{"formula": "Hg2Pd5La", "sg": "I4/mmm", "case": "(114) slab", "xc": "r²SCAN", "surface energy γ [J m⁻²]": 0.9}
{"formula": "ordered Cd0.25Zn0.75GaSbTe", "sg": "Pm", "xc": "r2SCAN+rVV10", "magnetic moment [μB per atom]": 0.0}
{"formula": "Ge7Si", "sg": "R3m", "xc": "HSE06", "calculated E_g^dir [eV]": 0.88, "calculated fundamental gap including spin–orbit effects [eV]": 0.79}
{"formula": "ScAsO3", "sg": "Pnma", "xc": "r²SCAN", "magnetic moment [μB per atom]": 0.0}
{"formula": "Te4O9", "sg": "R-3", "xc": "the study of doping limits (r2SCAN+rVV10, against HSE06's band edges)", "n-type doping limit (E_CBM − E_F) [eV]": 0.48, "Fermi-level limit for hole doping, measured upward from the top of the valence band [eV]": 1.02}
{"formula": "Ti11Zr2Hf2Cs8GeO35Te", "sg": "P1", "xc": "r²SCAN", "crystallographic density D_x [g/cm3]": 4.34, "decomposition energy ΔE_d (compound minus competing phases) [meV per atom]": 31, "E_coh [eV/atom]": 6.15}
{"formula": "Ga10Ru12Ta3Ge", "sg": "Amm2", "case": "(001) slab", "xc": "the study of adsorption in HSE06+D4 (starting from r2SCAN's structures)", "remark": "on one of two sides that nearly tie", "HSE06-D4 E_ad of H [eV]": -0.32, "HSE06+D4 adsorption energy difference ΔE_H* − ΔE_CO* [eV]": 0.30}
{"formula": "half-Heusler PdTiGe", "xc": "r²SCAN", "ΔE_f [eV/atom]": -0.7}
{"formula": "HfGe", "sg": "P6_3/mmc", "xc": "r²SCAN", "magnetic moment [μB per atom]": 0.0}
{"formula": "Al6Mg9Na8SiP16", "sg": "P1", "xc": "HSEsol", "crystallographic density D_x [g/cm3]": 2.21, "decomposition energy ΔE_d (compound minus competing phases) [meV per atom]": -22}
{"formula": "MgZnAl2GeTe3", "sg": "Pmm2", "xc": "HSE06 with spin-orbit coupling where it matters, averaged at 300 K, over all directions", "direction-averaged hole mass from HSE06 [m₀]": 0.77}
{"formula": "GaZr2N", "sg": "P6_3/mmc", "case": "(21-30) slab", "xc": "r²SCAN", "WF [eV]": 3.0}
{"formula": "PbB2O4", "sg": "Pbcn", "case": "compare: mixture", "xc": "LDA against the same mixture relaxed again", "E(compound) − E(competing-phase mixture) in DFT-LDA [meV per atom]": 83}
{"formula": "TaKSe2", "sg": "P6_3/mmc", "xc": "r2SCAN+rVV10", "volume per atom [Å^3/atom]": 22}
{"formula": "NaCdInBr4", "sg": "Pnma", "xc": "r²SCAN", "volume per atom [Å^3/atom]": 30}
{"formula": "AlMnB4", "sg": "Pbam", "xc": "r²SCAN", "ΔE_f [eV/atom]": -0.1}
{"formula": "GaCu16B15S32", "sg": "P-4", "xc": "r2SCANh", "ΔE_f [eV/atom]": -0.5}
{"formula": "IrSiAs", "sg": "Pmn2_1", "xc": "r²SCAN", "K_0 [GPa]": 182}
{"formula": "Be4CdTe5", "sg": "I-4m2", "xc": "r2SCAN+rVV10", "ΔE_f [eV/atom]": -0.4}
{"formula": "TaNF2", "sg": "P63/mmc", "xc": "HSE06", "calculated E_g^dir [eV]": 1.87, "calculated fundamental gap including spin–orbit effects [eV]": 1.68}
{"formula": "Cs16Ag8Bi7IBr48", "sg": "I4/m", "xc": "HSEsol", "volume per atom [Å^3/atom]": 35}
{"formula": "Al5Lu2GdO12", "sg": "I4_1/acd", "xc": "PBEsol ΔSCF, scaled to measurement", "estimated lowest 4f→5d absorption energy of Ce³⁺ [eV]": 2.72}
{"formula": "Pd7BaClF15", "sg": "R3", "xc": "r2SCAN0", "volume per atom [Å^3/atom]": 14}
{"formula": "NaTi9Ta4NS25", "sg": "P1", "xc": "r²SCAN", "shear modulus μ [GPa]": 17, "Young's modulus of elasticity [GPa]": 42}
{"formula": "TiAl2LiNaSi3O12", "sg": "P2_1", "xc": "r²SCAN", "crystallographic density D_x [g/cm3]": 3.06, "decomposition energy ΔE_d (compound minus competing phases) [meV per atom]": 25, "E_coh [eV/atom]": 6.17}
{"formula": "ordered BeGe0.5Si0.5N2", "sg": "Pmc2_1", "case": "(010) slab", "xc": "r²SCAN", "valence band maximum below the vacuum level [eV]": 6.5}
{"formula": "Zr2GeO6", "sg": "C2/c", "xc": "PBEsol", "shear modulus μ [GPa]": 61, "Young's modulus of elasticity [GPa]": 167}
{"formula": "GaSn3I5Cl4", "sg": "P-3", "xc": "HSE06+D3", "calculated E_g^dir [eV]": 2.67, "calculated fundamental gap including spin–orbit effects [eV]": 2.47, "crystallographic density D_x [g/cm3]": 4.31, "decomposition energy ΔE_d (compound minus competing phases) [meV per atom]": 49}
{"formula": "NiFeNb2Si2", "sg": "Pmc2_1", "xc": "r²SCAN", "largest atomic magnetic moment [Bohr magnetons]": 1.90, "net magnetization [T]": 0.00, "modulus of the electron spin polarization P(E_F) [%]": 0.00, "ferromagnetic stabilization energy relative to the lowest competing magnetic order [meV per magnetic atom]": -99}
{"formula": "GaCuSi2O6", "sg": "C2/c", "xc": "HSE06", "volume per atom [Å^3/atom]": 14}
{"formula": "rutile SnO2", "sg": "P42/mnm", "xc": "the study of doping limits (r2SCAN, against HSE06's band edges)", "Fermi-level limit for hole doping, measured upward from the top of the valence band [eV]": 0.58, "n-type doping limit (E_CBM − E_F) [eV]": -2.52}
{"formula": "SnTiRh2", "sg": "Pmma", "xc": "r²SCAN", "volume per atom [Å^3/atom]": 16}